DFT results

r2SCAN predicts that Ti4CdCu in Pmmn has a formation energy of -0.1 eV/atom.
Measurements on BiInS3 (Pnma) find a band gap of 1.3 eV (film, 500 nm, optical absorption). r2SCAN predicts that the (001) facet of BiInS3 in Pnma (slab thickness = 6.5 Å) has a calculated smallest direct gap of 2.354 eV.
PBEsol predicts that the neutral point defect V(Ru) in YbRu2Si2 in I4/mmm (25-atom supercell, referenced to the pure elements) has a formation energy of 2.3 eV.
HSE06 gives InCu3Ga4O8 in Pmm2 a calculated gap between filled and empty levels of 0.000 eV.
r2SCAN+D3(BJ) predicts that the point defect As(Se) (next to 3 Zr) in ZrPtSe2Te2 in P3m1 (1/8 substitution) has a lattice constant a of 3.875 Å, a lattice constant c of 11.64 Å, a mean distance from the doped site to its 3 nearest neighbours of 2.652 Å and a change in volume per atom of -1.877 %.
r2SCAN+D3(BJ)-ATM predicts that Sr2Au3Zn4Sn in P-4m2 has a formation energy of -0.5 eV/atom.
r2SCAN+SOC predicts that Lu2AuCu in Pmc2_1 (remark: doubtful: it includes the strain energy of another functional's geometry) has a formation energy of -0.6 eV/atom.
HSE06 predicts that Zn2ZrTi2SnO10 in Cm has an energy of mixing from Zn2ZrTi3O10 and Zn2ZrSn3O10 in the Cm structure of 19.96 meV/atom.
r2SCAN+SOC gives the (10-10) facet of Y4AuCu2Zn in R-3m (slab thickness = 7.1 Å) (remark: doubtful: it includes the strain energy of another functional's geometry) a surface energy of 1.3 J/m2.
LDA gives the (110) facet of La4Ag3Cu in P4/mmm (slab thickness = 5.2 Å) (remark: doubtful: it includes the strain energy of another functional's geometry) a surface energy of 0.9 J/m2.
r2SCAN+D3(BJ)-ATM predicts that the (101) surface of Ti4NbGa3 in I4/mcm (11.2 Å film) has a net magnetic moment of 0.4 μB/atom.
r2SCAN predicts that the (100) surface of Fe5Ga in C2/m (3.4 Å film) has a work function of 3.9 eV.
HSE06 gives the point defect Ge(Si) in LaAuZn2Si in C2 (1/5 substitution) (remark: doubtful: it includes the strain energy of another functional's geometry) a substitution energy of -0.1 eV.
r2SCAN predicts that ZrCoCu2 in Fmmm has a volume of 13 Å³/atom.
PET-OMAD-S (machine-learned potential) predicts that TiMoGe2Si2 in F222 has a shear modulus (Hill average) of 105.3 GPa, a Young's modulus (Hill average) of 257.3 GPa, a Poisson's ratio (Hill average) of 0.222, a longitudinal speed of sound in a polycrystal of 6.636 km/s, a transverse speed of sound in a polycrystal of 3.967 km/s and an elastic Debye temperature of 538.7 K.
PBEsol+DMFT gives the neutral point defect V(Co) in Co2Pd3 in R-3m (periodic cell with 35 atoms) a largest lasting moment of a d shell in the paramagnet of 1.812 μB and a largest instantaneous moment of a d shell of 1.975 μB.
LDA predicts that a (001) film of Mn4Al3 (about 10 Å thick ({100} on the underlying cubic axes), with Ga for the outermost Al) has a net magnetic moment of 0.0 μB/atom.
MS0 predicts that the neutral point defect V(P) (site 3 of 4) in TaNb5As2P4 in P1 (48-atom supercell, referenced to the pure elements) (remark: doubtful: it includes the strain energy of another functional's geometry) has a formation energy of 4.3 eV.
r2SCAN gives CoNi in R-3m a lattice constant a of 2.463 Å and a lattice constant c of 24.21 Å.
PBEsol gives the (001) facet of RbTlAu2I4 in I222 (slab thickness = 8.7 Å) a surface energy of 0.1 J/m2.
LDA gives Mg23AuZn4Ga4 in P1 a density of states within about 0.4 eV of the Fermi level of 0.384 states/eV per atom.
Measurements on Cs2TaCl6 (Fm-3m) find a formation enthalpy of -1711 kJ/mol (single crystal, 298 K). PBEsol gives Cs2TaCl6 in P-3m1 a formation energy of -1.7 eV/atom.
MACE-MPA-0 (machine-learned potential) gives the (001) facet of Ba2PdO3 in Immm (slab thickness = 6.6 Å) a surface energy of 0.5 J/m2.
HSE06 predicts that the neutral point defect Vac(Ni) in V3Ni4Si4 in Immm (33-atom supercell, referenced to the pure elements) (remark: doubtful: it includes the strain energy of another functional's geometry) has a formation energy of 1.6 eV.
PET-OMat-S (machine-learned potential) predicts that GdTi7C8 in Fmmm (near configuration) has an interaction energy of the pair (negative for attraction) of -0.406 eV.
r2SCAN gives a neutral Sb vacancy (site 2 of 2) in AgAu2InSb2 in P-4m2 (24-atom cell) a mean outward shift of the defect site's first shell of neighbours of 0.047 Å and a largest shift of a host atom of 0.818 Å.
r2SCAN+SOC gives Au9Ag2Sn in P4/mmm a density of states within about 0.4 eV of the Fermi level of 0.336 states/eV per atom.
r2SCAN+SOC predicts that the neutral point defect V(Te) (site 3 of 4) in MgCd5S2Te4 in Cm (24-atom supercell, referenced to the pure elements) (remark: doubtful: it includes the strain energy of another functional's geometry) has a formation energy of 2.7 eV.
r2SCAN predicts that the (001) facet of YPdGe2 in Cmcm (slab thickness = 8.5 Å) has a work function of 4.0 eV.
OFR2 gives In2BiTe in Cmcm a density of states within about 0.2 eV of the Fermi level of 0.311 states/eV per atom.
Experimentally, undoped ZnS (4H, P63mc) has a band gap of 3.85 eV. HSE06 predicts that the point defect Hg(Zn) (site 2 of 2) in 4H-zinc monosulfide in P6_3mc (1/16 substitution) has a calculated widest gap near the Fermi level of 2.978 eV and a calculated gap between filled and empty levels of 2.978 eV.
HSE06 predicts that BaZn2 in Imma has a density of states within about 0.2 eV of the Fermi level of 0.493 states/eV per atom.